Simulation summary

r2SCAN+SOC predicts that Mg2Pd2Ga3 (space group C2/m) has a near-Fermi-level density of states (DOS, window half-width ≈ 0.2 eV) of 0.252 states/eV per atom. HSE03 predicts that Ba4AsBr5 (space group Immm, no. 71) has a calculated band gap Eg of 2.05 eV. DFT-LDA predicts that B5As3Sb2 (space group C2, no. 5) (remark: doubtful: it includes the strain energy of another functional's geometry) has a formation energy per atom of 0.16 eV per atom. r2SCAN meta-GGA gives Pd5ZnSe (space group P4/mmm, no. 123) an a-axis lattice constant of 3.956 angstrom and a c-axis lattice parameter of 6.995 angstrom. Experiment gives Pd5ZnSe (P4/mmm) a = 3.936, c = 6.913 Å (single crystal, 100 K, single-crystal synchrotron X-ray diffraction). TPSS gives the (010) CsInBr3 surface (space group P-1, no. 2) (22.5 Å film) a calculated Eg (direct) of 2.934 eV. vdW-DF2 gives MgB4 (space group Pnma, no. 62) a formation energy per atom of -0.16 eV per atom. In the lab, it shows a formation enthalpy of -105.1 kJ/mol (298 K). DFT (PBEsol) predicts that the (11-20) surface of GaAlNP (space group P3m1) (3.5 Å film) has an average nearest-neighbor distance of 1.919 angstrom, a separation of the film's two opposite outermost atomic planes of 2.744 angstrom and a shortest interatomic distance d_min of 1.789 angstrom. r2SCAN meta-GGA predicts that a substitutional Li impurity at the Mg site (12-fold site) in Mg2ScCu (space group C2/m, no. 12) (1 in 16) has a substitutional energy of 0.29 eV. MACE-MPA-0 (machine-learned potential) predicts that a neutral Y-site vacancy in YCu3O4 (space group Pm-3n, no. 223) (32-atom cell, from the pure elements) has a formation enthalpy of 7.37 eV. r2SCAN+SOC gives a neutral Pd-site vacancy in Pd6AuIn8 (space group R-3, no. 148) (30-atom cell) a near-Fermi-level density of states (DOS, window half-width ≈ 0.4 eV) of 0.364 states/eV per atom. HSE06 hybrid DFT gives a substitutional Au impurity at the Mg site (13-fold site) in Mg6CoSn2 (space group P-62m, no. 189) (1 in 18) a near-Fermi-level density of states (DOS, window half-width ≈ 0.4 eV) of 0.280 states/eV per atom. HSE12s predicts that the (100) surface of PdAu4Ag3 (space group I4/mmm) (6.1 Å film) has a work function of 4.61 eV.